crystal  space group  case  method  result  experiment
Ru3CuAl2  P4/mmm  -  MACE-MPA-0 (machine-learned potential)  elastic stiffness constant C44 129.8 GPa; Poisson's ratio (Hill) 0.280; polycrystalline longitudinal sound velocity 6.336 km s⁻¹; shear sound speed (polycrystalline) 3.502 km s⁻¹; Debye temperature derived from elastic moduli 489.2 K  -
BAl4AsSb4  R3m  -  PET-OMAD-S (machine-learned potential)  elastic stiffness constant C44 26.51 GPa; Poisson's ratio (Hill) 0.304; empirical Vickers hardness estimate 3.792 GPa; polycrystalline longitudinal sound velocity 4.530 km s⁻¹; shear sound speed (polycrystalline) 2.402 km s⁻¹; Debye temperature derived from elastic moduli 269.9 K  -
HgGa4P4Te  R3m  -  PET-MAD-S 1.6 (machine-learned potential)  elastic stiffness constant C44 23.06 GPa; Poisson's ratio (Hill) 0.295; polycrystalline longitudinal sound velocity 4.570 km s⁻¹; shear sound speed (polycrystalline) 2.465 km s⁻¹; Debye temperature derived from elastic moduli 289.8 K  -
KLaPo2  P6_3/mmc  -  PET-MAD-S 1.6 (machine-learned potential)  elastic stiffness constant C44 16.26 GPa; Poisson's ratio (Hill) 0.284; polycrystalline longitudinal sound velocity 2.929 km s⁻¹; shear sound speed (polycrystalline) 1.610 km s⁻¹; Debye temperature derived from elastic moduli 155.7 K  -
lithium niobate-type MgTiO3  -  -  MACE-MPA-0 (machine-learned potential)  elastic stiffness constant C44 63.45 GPa; Poisson's ratio (Hill) 0.290; polycrystalline longitudinal sound velocity 8.247 km s⁻¹; shear sound speed (polycrystalline) 4.487 km s⁻¹; Debye temperature derived from elastic moduli 678.4 K  MgTiO3 (R-3): Debye temperature = 687 K (from elastic constants, from the density and sound velocities measured by Liebermann); MgTiO3 (ilmenite structure, R-3): longitudinal speed of sound = 8.38 km/s (polycrystal), transverse speed of sound = 4.49 km/s (polycrystal)
CaGeTe2  P4/mmm  -  PET-MAD-S 1.6 (machine-learned potential)  elastic stiffness constant C44 17.19 GPa; Poisson's ratio (Hill) 0.231; polycrystalline longitudinal sound velocity 4.054 km s⁻¹; shear sound speed (polycrystalline) 2.399 km s⁻¹; Debye temperature derived from elastic moduli 254.6 K  -
HfScInAl  I4/mmm  -  PET-OMat-S (machine-learned potential)  elastic stiffness constant C44 65.68 GPa; Poisson's ratio (Hill) 0.282; polycrystalline longitudinal sound velocity 4.358 km s⁻¹; shear sound speed (polycrystalline) 2.400 km s⁻¹; Debye temperature derived from elastic moduli 290.7 K  -
MgSnTeO6  P312  -  MACE-MPA-0 (machine-learned potential)  elastic stiffness constant C44 41.43 GPa; Poisson's ratio (Hill) 0.292; polycrystalline longitudinal sound velocity 5.793 km s⁻¹; shear sound speed (polycrystalline) 3.137 km s⁻¹; Debye temperature derived from elastic moduli 452.3 K  -
CaSn2S3  I4/mmm  -  PET-OMAD-S (machine-learned potential)  elastic stiffness constant C44 10.30 GPa; Poisson's ratio (Hill) 0.312; polycrystalline longitudinal sound velocity 4.560 km s⁻¹; shear sound speed (polycrystalline) 2.386 km s⁻¹; Debye temperature derived from elastic moduli 277.8 K  -
CdLaSn  P63/mmc  -  SevenNet-0 (machine-learned potential)  elastic stiffness constant C44 11.80 GPa; Poisson's ratio (Hill) 0.394; polycrystalline longitudinal sound velocity 2.864 km s⁻¹; shear sound speed (polycrystalline) 1.198 km s⁻¹; Debye temperature derived from elastic moduli 131.4 K  -
B2 CoGa  Pm-3m  at 9 GPa  PBEsol  elastic stiffness constant C44 145.0 GPa; Poisson's ratio (Hill) 0.338; polycrystalline longitudinal sound velocity 6.097 km s⁻¹; shear sound speed (polycrystalline) 3.015 km s⁻¹; Debye temperature derived from elastic moduli 453.1 K  -
Hf2TiS4Se2  P3m1  -  SevenNet-l3i5+D3(BJ) (machine-learned potential)  elastic stiffness constant C44 16.09 GPa; Poisson's ratio (Hill) 0.239  -
Sn2TiO4  P-3m1  -  MACE-MPA-0 (machine-learned potential)  elastic stiffness constant C44 23.14 GPa; Poisson's ratio (Hill) 0.361; polycrystalline longitudinal sound velocity 4.373 km s⁻¹; shear sound speed (polycrystalline) 2.037 km s⁻¹; Debye temperature derived from elastic moduli 264.2 K  -
Ti3Fe2Ga  P4/mmm  -  MACE-MPA-0 (machine-learned potential)  elastic stiffness constant C44 69.76 GPa; Poisson's ratio (Hill) 0.320; polycrystalline longitudinal sound velocity 5.970 km s⁻¹; shear sound speed (polycrystalline) 3.072 km s⁻¹; Debye temperature derived from elastic moduli 427.3 K  -
Ca2PdAgP2  P-6m2  -  MACE-MPA-0 (machine-learned potential)  elastic stiffness constant C44 30.57 GPa; Poisson's ratio (Hill) 0.305; polycrystalline longitudinal sound velocity 4.797 km s⁻¹; shear sound speed (polycrystalline) 2.538 km s⁻¹; Debye temperature derived from elastic moduli 308.4 K  -
CsPbGaCl6  P312  -  MACE-MPA-0+D3(BJ) (machine-learned potential)  elastic stiffness constant C44 6.83 GPa; Poisson's ratio (Hill) 0.399; polycrystalline longitudinal sound velocity 2.503 km s⁻¹; shear sound speed (polycrystalline) 1.025 km s⁻¹; Debye temperature derived from elastic moduli 105.6 K  -
Ti6InGa  P-6m2  -  MACE-MPA-0 (machine-learned potential)  elastic stiffness constant C44 51.58 GPa; Poisson's ratio (Hill) 0.417; polycrystalline longitudinal sound velocity 5.098 km s⁻¹; shear sound speed (polycrystalline) 1.926 km s⁻¹; Debye temperature derived from elastic moduli 251.6 K  -
SrLaPS  R3m  -  SevenNet-0 (machine-learned potential)  elastic stiffness constant C44 30.67 GPa; Poisson's ratio (Hill) 0.293; polycrystalline longitudinal sound velocity 4.660 km s⁻¹; shear sound speed (polycrystalline) 2.521 km s⁻¹; Debye temperature derived from elastic moduli 275.1 K  -
GeSSe  P-3m1  -  rVV10  elastic stiffness constant C44 8.26 GPa; Poisson's ratio (Hill) 0.310  -
LaAgO  P4/nmm  -  SevenNet-0 (machine-learned potential)  elastic stiffness constant C44 2.33 GPa; Poisson's ratio (Hill) 0.417; polycrystalline longitudinal sound velocity 3.262 km s⁻¹; shear sound speed (polycrystalline) 1.231 km s⁻¹; Debye temperature derived from elastic moduli 148.2 K  -
LaAgW2O8  I-4  -  PET-OMAD-S (machine-learned potential)  elastic stiffness constant C44 16.36 GPa; frequency of the highest optical mode at Γ in the computed cell 892.1 cm-1; Poisson's ratio (Hill) 0.402; polycrystalline longitudinal sound velocity 3.758 km s⁻¹; shear sound speed (polycrystalline) 1.521 km s⁻¹; Debye temperature derived from elastic moduli 212.8 K  -
Zn6SeTe5  R3  -  Stillinger-Weber (force field)  elastic stiffness constant C44 21.39 GPa; Poisson's ratio (Hill) 0.327; polycrystalline longitudinal sound velocity 4.042 km s⁻¹; shear sound speed (polycrystalline) 2.050 km s⁻¹; Debye temperature derived from elastic moduli 227.1 K  -
Cs2SiClBr5  I4mm  -  PET-OMAD-S+D3(BJ) (machine-learned potential)  elastic stiffness constant C44 12.26 GPa; Poisson's ratio (Hill) 0.255; polycrystalline longitudinal sound velocity 2.518 km s⁻¹; shear sound speed (polycrystalline) 1.443 km s⁻¹; Debye temperature derived from elastic moduli 154.2 K  -
CuIn2  Fm-3m  -  r²SCAN  elastic stiffness constant C44 34.63 GPa; Poisson's ratio (Hill) 0.286; polycrystalline longitudinal sound velocity 3.782 km s⁻¹; shear sound speed (polycrystalline) 2.070 km s⁻¹; Debye temperature derived from elastic moduli 249.8 K  -
ZnCdHg2Te4  P-42m  -  vdW-DF3-opt2  elastic stiffness constant C44 19.36 GPa; Poisson's ratio (Hill) 0.349; polycrystalline longitudinal sound velocity 2.960 km s⁻¹; shear sound speed (polycrystalline) 1.425 km s⁻¹; Debye temperature derived from elastic moduli 147.5 K  -
LiHfIrGe  F-43m  -  LDA  elastic stiffness constant C44 113.5 GPa; Poisson's ratio (Hill) 0.307; polycrystalline longitudinal sound velocity 4.684 km s⁻¹; shear sound speed (polycrystalline) 2.470 km s⁻¹; Debye temperature derived from elastic moduli 337.2 K  -
stannite Cu2ZnGeSe4  I-42m  -  PET-OMAD-S (machine-learned potential)  elastic stiffness constant C44 37.99 GPa; Poisson's ratio (Hill) 0.326; polycrystalline longitudinal sound velocity 4.254 km s⁻¹; shear sound speed (polycrystalline) 2.163 km s⁻¹; Debye temperature derived from elastic moduli 260.1 K  Debye temperature = 260 K (polycrystal, from elastic constants, from ultrasonic pulse-echo speeds of sound)
SrHfP2  R-3m  -  PET-MAD-S 1.6 (machine-learned potential)  elastic stiffness constant C44 73.60 GPa; Poisson's ratio (Hill) 0.206; polycrystalline longitudinal sound velocity 5.244 km s⁻¹; shear sound speed (polycrystalline) 3.192 km s⁻¹; Debye temperature derived from elastic moduli 371.1 K  -
ordered In0.2Al0.8P  I-4m2  -  MACE-MPA-0 (machine-learned potential)  elastic stiffness constant C44 56.53 GPa; Poisson's ratio (Hill) 0.302; empirical Vickers hardness estimate 6.249 GPa; polycrystalline longitudinal sound velocity 7.116 km s⁻¹; shear sound speed (polycrystalline) 3.792 km s⁻¹; Debye temperature derived from elastic moduli 451.6 K  -
KN3  P4/mmm  -  PBEsol  elastic stiffness constant C44 -0.64 GPa  -
V3AgCu  I4mm  -  PET-OMat-S (machine-learned potential)  elastic stiffness constant C44 41.59 GPa; Poisson's ratio (Hill) 0.362; polycrystalline longitudinal sound velocity 5.165 km s⁻¹; shear sound speed (polycrystalline) 2.400 km s⁻¹; Debye temperature derived from elastic moduli 333.8 K  -
Ag8Al  I4/mmm  -  SevenNet-l3i5 (machine-learned potential)  elastic stiffness constant C44 25.80 GPa; Poisson's ratio (Hill) 0.402; polycrystalline longitudinal sound velocity 3.562 km s⁻¹; shear sound speed (polycrystalline) 1.440 km s⁻¹; Debye temperature derived from elastic moduli 186.4 K  -